* Si$_3$B$_{10}$C (Cm, No. 8): r²SCAN+rVV10 volume 9.6 Å³/atom
* Ba2Si(BF4)2F6 (P1): DFT-r2SCAN volume 12.8 Å³/atom
* NiGa$_2$Sb$_3$ (P3m1, No. 156): r²SCAN+rVV10 volume 23.0 Å³/atom
* VSI (Pnma, No. 62): r²SCAN+rVV10 volume 25.6 Å³/atom
* ZrW (P321): DFT-r2SCAN volume 19.6 Å³/atom
* Nb$_{16}$Ni$_8$C$_3$ (R-3m, No. 166): DFT-r2SCAN volume 14.5 Å³/atom
* La$_3$Nb$_2$Ge$_2$ (Cmcm, No. 63): DFT-r2SCAN volume 26.5 Å³/atom
* Hf$_6$MnSb$_2$ (P-62m, No. 189): DFT-r2SCAN volume 20.9 Å³/atom
* YCu$_3$O$_3$ (P2/c, No. 13): DFT-r2SCAN volume 14.0 Å³/atom
* Ga$_5$Si (P-1, No. 2): DFT-r2SCAN volume 19.4 Å³/atom
* V$_2$PdAu$_2$ (C2/m, No. 12): DFT-r2SCAN volume 15.8 Å³/atom
* Ga7Ge2 (C2/m): DFT-r2SCAN volume 20.1 Å³/atom
* lithium iron(III) diphosphate (P1, No. 1): r²SCAN+U volume 11.5 Å³/atom [experimental value: LiFeP2O7 (P21): volume 11.60 Å³/atom (diffraction)]
* tetragonal TbFe₄Ge₂ (P4₂/mnm): DFT-r2SCAN volume 15.2 Å³/atom
* Fe$_2$AlSn (P4/nmm, No. 129): DFT-r2SCAN volume 16.4 Å³/atom
* SiO2 (I-4m2): PBE0 volume 20.9 Å³/atom [experimental value: SiO2 (P3121): volume 12.62 Å³/atom (diffraction)]